Compound  Space group  Case  Method  Result  observed
trigonal In2AsSb  P3m1  -  PET-OMAD-S (machine-learned potential)  volume 31.4 Å³/atom  -
α-Si3N4  -  C_N (site 4 of 4), substitution level 1/16  r2SCAN  computed widest gap near the Fermi level 3.167 eV; computed gap between filled and empty levels 1.798 eV  undoped Si3N4 (P31c): optical gap = 5.6 eV (powder, diffuse reflectance edge)